Compound, Symmetry, Case, Functional, Remark, Theoretical band gap [eV], lab value
S3Sb2Y4, P-3m1, on the lattice of Bi4Sb2S3, HSE06+D3(BJ), doubtful: the gap is so narrow that the bands may be crossed or inverted, 0.14, -
ordered In0.8Ga0.2As0.4Sb0.6, R3m, -, TPSS, -, 0.00, -
LaLuO8V2, I-4m2, -, HSE06 hybrid DFT, -, 4.62, -
Ba2BiInS5, Cmc21, -, r²SCAN+rVV10, -, 1.80, band gap 1.55 eV (UV-vis-NIR optical absorption)
CdSnBiSb, Cm, -, r2SCAN meta-GGA, -, 0.00, -
trigonal Se, P3121, -, HSE06+D3(BJ), -, 1.52, "band gap 1.79 eV (hexagonal (grey, metallic), 300 K)"
BrF3PdRb2, Amm2, on the lattice of K2PdF3Br, GGA-PBEsol, -, 1.13, -
C2MgO6Rb2, R-3m, -, DD-RSH-CAM, -, 9.34, -
NiSiZr, P4/nmm, -, PBEsol+DMFT, -, 0.00, -
Ca2Rh3Pd, R-3m, on the lattice of Ca2Rh3Ni, r²SCAN+rVV10, -, 0.00, -
ordered Cd0.5Mg0.5S0.25Te0.75, P3m1, -, HSE06 hybrid DFT, -, 1.94, -
CCrTi, P4/nmm, -, r2SCAN meta-GGA, -, 0.00, -
AgAlF6InTl, F-43m, -, DFT-LDA, -, 2.76, -
ordered PbSe0.25Te0.75, P4/mmm, -, N12-SX, -, 0.86, -
CsF6KPb, P3m1, -, HISS, -, 6.98, -
As2In3Sb, P3m1, -, PBEsol0, "doubtful: the run may have ended in a false, metastable or unconverged electronic or spin state", 0.39, -